When MgCdZnO3 (space group No. 156) is calculated with GGA-PBE, the GH is 30.10 GPa, the Young's modulus E in the Hill approximation is 82.59 GPa, the C11 is 154.8 GPa, the C12 is 78.20 GPa and the C13 is 75.58 GPa.
We ran r²SCAN on the TaVC2 (110) surface (space group No. 123) (4.3 Å film) and found that its density of states within about 0.2 eV of the Fermi energy is 0.461 states/eV per atom.
When the C_N defect (next to 3 Hf and 3 Zr) in HfZrTiN3 (space group No. 156) (1 in 12) is calculated with LDA, the density of states within about 0.4 eV of the Fermi energy is 0.334 states/eV per atom.
When the fcc Li (001) surface (12.9 Å film) is calculated with MEAM (force field), the surface energy per unit area is 0.41 J/m^2.
When the MnCo (11-20) surface (space group No. 187) (6.1 Å film) is calculated with WC (remark: doubtful), the density of states within about 0.2 eV of the Fermi energy is 1.464 states/eV per atom, the DOS spin polarization near EF is -11.89 % and the maximum local spin moment is 3.355 μB.
We ran LDA on the (010) surface of Sc2InY2N5 (space group Immm) (9.3 Å film) and found that its IP is 4.00 eV.
When the Se_W^0 defect (site 1 of 4) in ordered WS0.25Se1.75 (space group No. 156) (36-atom cell, from the pure elements) is calculated with LDA (remark: doubtful: it includes the strain energy of another functional's geometry), the ΔEf is 5.07 eV.
In experiments on SiO2 (P3121), the volume is 12.58 Å³/atom (298 K, diffraction). When low quartz (SiO2) is calculated with BKS (force field), the cell volume per atom is 12.7 Å³/atom.
When the t-ZrO2 (100) surface (7.2 Å film) is calculated with LAK, the IP is 6.22 eV.
When the fluorite-type SrF2 (111) surface (6.6 Å film) is calculated with PW91, the conduction band minimum below the vacuum level is 0.53 eV.
We ran GGA-PBE on the V_Na^0 defect (site 4 of 4) in Na4Mg4Sb3P (space group No. 8) (48-atom cell, from the pure elements) (remark: doubtful: it includes the strain energy of another functional's geometry) and found that its ΔEf is 1.49 eV.
When BiCuSeO (P4/nmm) is measured, the band gap is 0.8 eV (ZrSiCuAs type, approximate). When BiCuSeO (space group No. 129) is calculated with HSE03, the calculated largest energy gap near the Fermi level is 1.169 eV and the calculated gap between the highest occupied and lowest unoccupied levels is 1.169 eV.
When the Ga_Sn defect in ordered Sn0.25Si0.75 (space group No. 156) (1 in 9) is calculated with SevenNet-0 (machine-learned potential), the substitution energy E_sub is -0.38 eV.
We ran r²SCAN on the TaIrSi (010) surface (space group No. 62) (7.6 Å film) (remark: doubtful: it includes the strain energy of another functional's geometry) and found that its surface energy per unit area is 3.03 J/m^2.
When the As_Si defect (site 5 of 5) in ordered Sn0.25Ge0.125Si0.625 (space group No. 160) (1 in 20) is calculated with GGA-PBE, the unit cell dimension a is 4.122 angstrom, the lattice constant c is 40.20 angstrom, the average nearest-neighbor distance at the 4-coordinate dopant site is 2.608 angstrom and the lattice volume change on a per-atom basis is 1.036 %.
When the C_N defect (next to 1 Nb and 5 Ta) in Ta2NbN3 (space group No. 8) (16.7% C) is calculated with GGA-PBEsol (remark: doubtful), the density of states within about 0.4 eV of the Fermi energy is 0.279 states/eV per atom.